Computed values

K2ZnH4 [I4/mmm] by DFT-PBEsol => total (electronic + ionic) dielectric constant 29.9
Al4P3As [R3m] by DFT-PBEsol => total (electronic + ionic) dielectric constant 10.8
hexagonal SrLiSb [P6$_3$/mmc] by DFT-PBEsol (remark: doubtful) => total (electronic + ionic) dielectric constant 26.9
CsHSe [P21/m] by DFT-PBEsol => total (electronic + ionic) dielectric constant 6.7
trigonal lanthanum scandate [P3m1], at the lattice parameters of LaYO$_3$ by DFT-PBEsol => total (electronic + ionic) dielectric constant 29.5 [experiment: unstrained LaScO3 (Pnma): static permittivity = 30 (298 K)]
trigonal GaAl$_2$As$_3$ [P3m1], at the lattice parameters of GaAl$_2$P$_3$ by DFT-PBEsol => total (electronic + ionic) dielectric constant 11.5
orthorhombic zinc metasilicate [Ibam], -1% [001] uniaxial strain by DFT-PBEsol => total (electronic + ionic) dielectric constant 5.8
tetragonal Ti$_2$Au$_2$AlGa [P-4m2] by DFT-PBEsol (remark: doubtful) => total (electronic + ionic) dielectric constant 28.8
hexagonal CsSrSb [P6$_3$/mmc] by DFT-PBEsol (remark: doubtful) => total (electronic + ionic) dielectric constant 22.2
ScIn3AlN5 [Imm2] by DFT-PBEsol (remark: doubtful) => total (electronic + ionic) dielectric constant 13.1
RbReO4 [I41/a], +3% biaxial strain in the (100) plane, other dimensions held by DFT-PBEsol => total (electronic + ionic) dielectric constant 6.0
orthorhombic GaAlPAs [Pmm2] by DFT-PBEsol => total (electronic + ionic) dielectric constant 12.5
monoclinic Li$_2$CdGeS$_3$Se [Cm] by DFT-PBEsol => total (electronic + ionic) dielectric constant 8.5
tetragonal ordered Mg$_{0.5}$Zn$_{0.5}$S [P-4m2], -0.75% (001) biaxial strain by DFT-PBEsol => total (electronic + ionic) dielectric constant 7.8
rhombohedral UCaO$_4$ by DFT (r2SCAN) => total (electronic + ionic) dielectric constant 18.1
tetragonal titanium dioxide [P4$_1$2$_1$2] by DFT-PBEsol => total (electronic + ionic) dielectric constant 7.1 [experiment: TiO2 (rutile, P42/mnm): static permittivity = 173 (single crystal, along the principal crystal axis)]
Sr3CaO4 [Cmmm] by DFT-PBEsol => total (electronic + ionic) dielectric constant 20.6
ScIn2YN4 [Pmm2] by SOGGA => total (electronic + ionic) dielectric constant 12.4
rhombohedral TlAlF$_6$ [R-3] by DFT-PBEsol => total (electronic + ionic) dielectric constant 6.8
BaMg2Si2O7 [C2/c], +1% uniaxial strain along [100] by DFT (r2SCAN) => total (electronic + ionic) dielectric constant 9.4
trigonal Mg$_2$Zn$_2$Se$_3$Te [P3m1] by DFT-PBEsol (remark: doubtful) => total (electronic + ionic) dielectric constant 9.4
ZnSnO3 [R32] by DFT-PBEsol (remark: doubtful) => total (electronic + ionic) dielectric constant 14.9
monoclinic dibarium trisilicate [P2$_1$], +1.5% (001) biaxial strain by DFT-PBEsol => total (electronic + ionic) dielectric constant 10.3 [experiment: unstrained Ba2Si3O8 (P21/c): static permittivity = 8.2 (polycrystal, 98.6% dense, Hakki-Coleman resonator)]
orthorhombic ordered Ga$_{0.25}$Al$_{0.75}$P [Pmm2], +0.75% (100) biaxial strain by DFT-PBEsol => total (electronic + ionic) dielectric constant 11.2